triclinic LuAgV4O12 (P-1) (+0.5% biaxial strain in the (001) plane) was studied in MACE-MPA-0 (machine-learned potential), where its energy relative to the unstrained cell equals 0.258 meV/atom and its mean in-plane stress, positive in tension equals 0.514 GPa.

Within DFT-PBEsol, orthorhombic PtCo5Si3 (Amm2) (on the lattice of PtPd5Si3) is found to have a mean distance to the nearest neighbour of 2.378 Å and a mean distance from the Co site to its first shell of neighbours of 2.682 Å.

Within DFT-PBE, cubic AuSn2 (Fm-3m) (on the lattice of IrSn2) (remark: doubtful) is found to have a mean Fermi velocity of 9.632 10⁵ m/s.

When Mn2SeTe (alloy, P63mc) is measured, the band gap is 2.7 eV (film, UV-visible optical transmission). Mn2SeTe (R-3m) was studied in DFT-PBEsol, where its computed band gap equals 0.0 eV.

Within DFT-PBE, orthorhombic Al4TeSeO2 (Fmm2) is found to have a volume of 24 Å³ per atom.

Within DFT-PBEsol, tetragonal Li2SrNb2S7 (I4/mmm) is found to have a density of 3.620 g/cm³, a mean distance to the nearest neighbour of 2.470 Å, a lattice constant a of 4.857 Å, a lattice constant c of 19.90 Å and a mean distance from the S site to its first shell of neighbours of 2.426 Å.

Within DFT (LDA), orthorhombic SnSi2O6 (C222) (+1% uniaxial strain along [010]) is found to have a volume of 16 Å³ per atom.

When GaSb (F-43m) is measured, the highest zone-centre phonon is 226 cm⁻¹ (by Raman scattering, on a bulk sample). Within PW91, cubic GaSb (+3% biaxial strain in the (001) plane) (remark: without LO-TO splitting) is found to have a highest zone-center phonon of 204 cm⁻¹.

Within r2SCAN+rVV10, SnMoSSe3 (P3m1) (remark: doubtful: it includes the strain energy of another functional's geometry) is found to have a formation energy of -0.4 eV per atom.

Within DFT-PBEsol, trigonal Mg2SbCl (P3m1) is found to have a density of 3.175 g/cm³, a mean distance to the nearest neighbour of 2.615 Å, a lattice constant a of 4.337 Å, a lattice constant c of 6.609 Å and a mean distance from the Mg site to its first shell of neighbours of 2.826 Å.

Measurements on WN (P-6m2) find a volume of 10.23 Å³/atom (diffraction). delta-WN was studied in DFT-PBEsol, where its volume equals 10 Å³ per atom.

KNaH2 (P4/mmm) (+3% shear strain between [110] and [001]) was studied in PET-OMat-S (machine-learned potential), where its energy relative to the unstrained cell equals 0.744 meV/atom and its shear stress equals 0.411 GPa.

NbMo (Pm-3m) was studied in DFT-PBEsol, where its bulk modulus equals 232 GPa.

Ga2Al3As5 (I-4m2) (-0.8% biaxial strain in the (001) plane) was studied in DFT-PBE, where its electron effective mass equals 0.08 electron masses.

orthorhombic AlCu (Pmmn) was studied in EAM (force field) (remark: doubtful: it relaxed to a cell whose proportions differ from the given one's by over 8%), where its lowest optical phonon at the zone centre (negative if imaginary) equals 84.68 cm⁻¹.

Within DFT (LDA), LaRe3Si2 (P6/mmm) (remark: doubtful) is found to have a density of states within about 0.2 eV of the Fermi level of 0.732 states/eV per atom.

Within PBE+SOC, orthorhombic In2GaP3 (Imm2) (+1.5% uniaxial strain along [100]) is found to have a hole mass (harmonic mean over directions) of 0.176 m_e.

Within revPBE, rhombohedral PbGeCSi (R3m) is found to have a density of states within about 0.2 eV of the Fermi level of 0.416 states/eV per atom and a mean Fermi velocity of 8.282 10⁵ m/s.

monoclinic BiSb3SeTe5 (Cm) (-4.5% biaxial strain in the (100) plane) was studied in PBE+D3(BJ), where its volume equals 30 Å³ per atom.

Measurements on SnO2 (P42/mnm) find a volume of 11.97 Å³/atom (diffraction). tetragonal SnO2 (P42/nmc) was studied in r2SCAN+SOC, where its volume equals 11 Å³ per atom.

Within DFT-r2SCAN, hexagonal CsVBr3 (P63/mmc) (+3% biaxial strain in the (10-10) plane) (remark: not the ground state) is found to have a lowest optical phonon at the zone centre (negative if imaginary) of 21.54 cm⁻¹.

A sheet of Pb2SSe was studied in DFT-r2SCAN, where its ionization energy equals 4.4 eV.

Within DFT-PBEsol, rhombohedral Ir4PtNi2Al (R-3m) (on the lattice of Co4PtNi2Al) is found to have a density of states within about 0.2 eV of the Fermi level of 1.050 states/eV per atom.

Within MACE-MPA-0 (machine-learned potential), monoclinic MnPt3O8 (C2/m) (-1.5% biaxial strain in the (001) plane) is found to have a volume of 11 Å³ per atom.

Within GFN1-xTB (tight binding), SiSn (P-6m2) is found to have an elastic constant C44 of 20.04 GPa.

In experiments on Au (Fm-3m) at ambient pressure, the volume is 16.88 Å³/atom (293 K, diffraction). face-centered cubic Au (at 5 GPa) was studied in EAM (force field), where its volume equals 17 Å³ per atom.

In experiments on TiSi2 (Fddd), the volume is 14.14 Å³/atom (diffraction). Within PET-OMAD-S (machine-learned potential), C54 TiSi2 (Fddd) is found to have a volume of 14 Å³ per atom.

Experiment gives CuO (C2/c) a volume of 10.13 Å³/atom (diffraction). Within DFT-PBE, tetragonal CuO (P42/mmc) is found to have a volume of 11 Å³ per atom.

Within DFT-PBE, AlB2-type YB2 (-1% biaxial strain in the (0001) plane) (remark: without LO-TO splitting) is found to have a highest zone-center phonon of 630 cm⁻¹.

CdGePAs (R3m) (-3% uniaxial strain along [0001], other dimensions held) was studied in DFT (LDA), where its density of states within about 0.2 eV of the Fermi level equals 0.337 states/eV per atom.

cubic Laves phase ZrMo2 (+0.8% uniaxial strain along [110]) was studied in r2SCAN+rVV10, where its density of states within about 0.2 eV of the Fermi level equals 0.512 states/eV per atom.

monoclinic TaNbW2C4 (P2/m) (+1% biaxial strain in the (100) plane) was studied in DFT-r2SCAN, where its lattice constant a equals 5.371 Å, its lattice constant b equals 3.159 Å, its lattice constant c equals 5.468 Å, its density equals 13.12 g/cm³, its mean distance to the nearest neighbour equals 2.208 Å and its shortest distance from W to its first shell of neighbours equals 2.197 Å.